Crystal & Symmetry & Case & Method & Remark & Result & lab value \\
\hline
PtRb2H6 & Fm-3m & with the lattice vectors of Cs2PtH6 & GW (G₀W₀@PBE) & - & computed E_gap 6.59 eV & - \\
ordered AlSe0.75S0.25 & P3m1 & - & DFT-PBE & - & computed E_gap 1.15 eV & - \\
Ag2ClBr & R-3m & - & DFT-PBEsol & - & bulk modulus 54 GPa & - \\
Al2Ga6NP7 & Pm & - & DFT-PBE & - & average volume per atom 19.5 Å³ per atom & - \\
Ga7Ni8Co8Zr6 & Fm-3m & - & DFT-PBE & - & average volume per atom 13.6 Å³ per atom & - \\
Pb3S2Se & P-3m1 & - & DFT-r2SCAN & - & Voigt–Reuss–Hill shear modulus 32.31 GPa; VRH Young's modulus 81.74 GPa; elastic stiffness coefficient c11 98.99 GPa; elastic stiffness coefficient c12 30.81 GPa; elastic stiffness coefficient c13 44.54 GPa & - \\
ordered Hg0.125Cd0.875S0.75Te0.25 & P3m1 & - & optB88-vdW & - & E_form -0.61 eV/atom & - \\
CdFe2O4 (cadmium ferrite) & I4_1/amd & - & DFT-r2SCAN & doubtful & electron effective mass 1.90 m_0 & - \\
ordered In0.5Ga0.5Se & - & freestanding sheet, biaxial strain ε_∥ = +1.2% & DFT-PBEsol & - & average nearest-neighbor distance 2.564 Å; thickness between the outermost atoms 5.050 Å; d_min(Ga–first shell) 2.514 Å; distance from Ga to its farthest first-shell neighbor 2.608 Å & - \\
TaCaO3 & Pm-3m & - & DFT-PBE & - & Poisson's ratio from the Hill-averaged bulk and shear moduli 0.348; polycrystalline longitudinal sound velocity 6.258 km s⁻¹; transverse elastic wave velocity in the polycrystal 3.018 km s⁻¹; elastic Debye temperature θ_D 431.4 K & - \\
ordered LiTa0.5Nb0.5O3 & R-3 & [11-20] axis strained uniaxially by +1% & revPBE & doubtful & orientationally averaged effective hole mass (harmonic average) 1.778 m_0 & - \\
Sr3Zr2HfO9 & P4/mmm & - & SevenNet-l3i5 (machine-learned potential) & without LO-TO splitting & maximum zone-center phonon frequency (no LO-TO splitting) 749 cm⁻¹ & - \\
Cu2CsBr3 & Cmcm & - & HSE03 & - & computed min. direct gap 3.188 eV & optical gap = 3.89 eV (powder, photoluminescence excitation peak at room temperature) \\
LiSbSe2 & I4_1/amd & - & DFT-r2SCAN & - & E_form -0.72 eV/atom & - \\
1T-tin diselenide & P-3m1 & external pressure of 2 GPa & PBE+D3(BJ) & - & average volume per atom 24.2 Å³ per atom & SnSe2 (P-3m1) at ambient pressure: volume = 25.74 Å³/atom (diffraction) \\
ordered InGa0.5Al0.5O3 & P-6m2 & [0001] axis strained uniaxially by -1.6% & DFT-PBE & doubtful & orientationally averaged effective hole mass (harmonic average) 1.797 m_0 & - \\